Computed values

## orthorhombic AuKSe (#63)
PET-OMAD-S (machine-learned potential) results
average volume per atom: 29.1 Å³/atom
experiment: volume 29.27 Å³/atom (diffraction)

## orthorhombic MnTiV<sub>2</sub> (100) surface (#71), film 5.8 angstroms in thickness
BEEF-vdW results
electronic DOS in a window of about ±0.2 eV centered on the Fermi energy: 1.183 states/eV per atom
spin polarization near the Fermi level: 20.86 %
maximum spin magnetic moment on a single atom: 3.228 Bohr magnetons

## tetragonal MgSO<sub>4</sub> (magnesium sulfate) (#141)
DFT (PBEsol) results
average volume per atom: 10.3 Å³/atom
experiment: MgSO4 (Pnma): volume 11.39 Å³/atom (300 K, diffraction)

## rhombohedral MgO<sub>7</sub>Zn<sub>6</sub> (#160), Zn-site Al (site 2 of 6), x_Al = 4.17%
DFT (PBEsol) results
theoretical occupied-unoccupied gap: 0.000 eV

## cubic CuBC<sub>4</sub>N<sub>4</sub> (copper(I) tetracyanoborate) (#215), Cu-site Cl, 1 out of 4
r2SCAN meta-GGA results
substitutional energy: 3.34 eV

## Mo5Ir4Rh (P4/mmm)
r2SCAN meta-GGA results
average volume per atom: 14.7 Å³/atom

## tetragonal Ir<sub>8</sub>Pd (#139)
r2SCAN meta-GGA results
electronic DOS in a window of about ±0.2 eV centered on the Fermi energy: 1.024 states/eV per atom

## tetragonal InSr<sub>4</sub>Zn (110) surface (#123), film 11.2 angstroms in thickness
r2SCAN meta-GGA results
surface energy σ: 0.47 J m-2

## monoclinic Ag<sub>3</sub>SbTe<sub>4</sub> (#12)
r2SCAN meta-GGA results
electronic DOS in a window of about ±0.4 eV centered on the Fermi energy: 0.417 states/eV per atom

## monoclinic CsIO<sub>6</sub>Ti (#5)
r2SCAN meta-GGA results
average volume per atom: 17.5 Å³/atom

## Fe2Pd6CuAg (Cm)
EAM (force field) results
remark: doubtful: the cell and its end members may not have kept one structure
excess enthalpy over a mechanical mixture of C2/m FePd<sub>3</sub>Cu and C2/m FePd<sub>3</sub>Ag: 1.519 meV/atom

## Sr2Ag (Pnma)
r2SCAN meta-GGA results
average volume per atom: 38.4 Å³/atom

## monoclinic Se<sub>6</sub>SnSr<sub>5</sub> (#12)
HSE06 hybrid DFT results
remark: doubtful
conduction-band effective mass: 0.40 m_0

## monoclinic CaCu<sub>2</sub>Mg<sub>2</sub> (010) surface (#12), film 8.1 angstroms in thickness
HSE06 hybrid DFT results
electronic DOS in a window of about ±0.2 eV centered on the Fermi energy: 0.431 states/eV per atom

## cubic CuInSn (#216), In-site Ga, x_Ga = 12.5%
r2SCAN meta-GGA results
a-axis lattice constant: 6.323 Å
average of the 4 shortest interatomic distances from the doping site: 2.664 Å
volumetric strain based on volume per atom: -1.194 %

## orthorhombic Ge<sub>4</sub>MoTi (110) surface (#22), film 6.4 angstroms in thickness
DFT (PBEsol) results
surface energy σ: 1.42 J m-2

## Ta4WC5 (C2/m)
MACE-MPA-0 (machine-learned potential) results
compression modulus: 388 GPa

## BaSrRu2O6 (I-42m), (100) surface, 8.3 Å film
HSE06 hybrid DFT results
remark: doubtful
theoretical band-gap energy: 0.72 eV

## TiMn2Al (Fm-3m)
r2SCAN-L results
remark: doubtful
electronic DOS in a window of about ±0.4 eV centered on the Fermi energy: 0.597 states/eV per atom
spin polarization near the Fermi level: -77.72 %
maximum spin magnetic moment on a single atom: 1.912 Bohr magnetons

## tetragonal AgAl<sub>8</sub>Ti<sub>2</sub>W (#99), Al-site Cd (next to 8 Al and 4 W), 1 out of 16
r2SCAN meta-GGA results
remark: doubtful: the cells may be in different spin or electronic states, so their differences needn't come from the stated change
electronic DOS in a window of about ±0.4 eV centered on the Fermi energy: 0.516 states/eV per atom

## FrRhF6 (R-3)
r2SCAN meta-GGA results
a-axis lattice constant: 7.913 Å
unit cell dimension c: 8.103 Å

## trigonal Cl<sub>6</sub>LiRbTe (#149), neutral native Li interstitial, 27-atom host supercell
DD-r2SCANH results
theoretical maximum gap around the Fermi energy: 2.536 eV
total spin magnetic moment of the cell: 1 Bohr magnetons
maximum spin magnetic moment on a single atom: 0.185 Bohr magnetons

## cubic AgAl<sub>2</sub>Co (#225)
PET-OMat-S (machine-learned potential) results
compression modulus: 129 GPa

## monoclinic Ba<sub>2</sub>Bi<sub>2</sub>Sn (#9), Ba-site Sr (7-fold site), 1 out of 12
HISS+SOC results
theoretical occupied-unoccupied gap: 0.076 eV